tetragonal CuInSiS4 in I-4, #82 | DFT-HSE06 | theoretical VBM–CBM gap 2.75 eV
La23PtAl72 in P-6m2 | DFT-r2SCAN | net spin moment 0.00 μB per atom
orthorhombic La2SbN in Cmce, #64 | DFT-HSE06 (remark: without spin-orbit coupling) | theoretical VBM–CBM gap 0.17 eV
Sr2MgTeO6 in C2/m | a hybrid's calculation of manganese's light (HSE06 ΔSCF on r2SCAN+U's structure, scaled to measurement) | Mn²⁺ emission energy 2.027 eV
monoclinic Sb2OF8 in P2/c, #13, (001) face | r2SCAN+rVV10 | γ_surf 0.11 J m-2
orthorhombic Ba3MoN4 in Pbca, #61 | DFT-HSE06 | theoretical minimum direct band gap 2.81 eV | density 5.44 g/cm³ | energy relative to competing phases -62 meV atom⁻¹
Zn2InPN4 in Pc | DFT-HSE06 | theoretical minimum direct band gap 3.07 eV
orthorhombic Na2MnSe2 in Ibam, #72 | DFT-r2SCAN | ΔEf -1.19 eV per atom